zirconium titanium iron hydride (ZrTi3Fe4H4) [Fmm2, orthorhombic] was studied in DFT-r2SCAN, where its Poisson's ratio (Hill average) equals 0.306, its longitudinal speed of sound in a polycrystal equals 6.740 km/s, its transverse speed of sound in a polycrystal equals 3.563 km/s and its elastic Debye temperature equals 555.0 K.

Within rev-vdW-DF2, the (001) surface of TaPt [Pmma] (19.9 Å film) is found to have a density of states within about 0.2 eV of the Fermi level of 0.828 states/eV per atom.

Within DFT-HSE06, a (110) slab of Ru-Pt compound Ru4Pt3 [I4/mmm, tetragonal] (3.8-Å-thick slab) is found to have a work function of 5.3 eV.

Experimentally, BiCuOS0.5Se0.5 (alloy, P4/nmm) has a band gap of 0.89 eV (infrared diffuse reflectance). Cu2Bi2O2SSe [P4mm, tetragonal] was studied in HISS, where its computed smallest direct gap equals 1.841 eV and its hole mass (harmonic mean over directions) equals 0.593 m_e.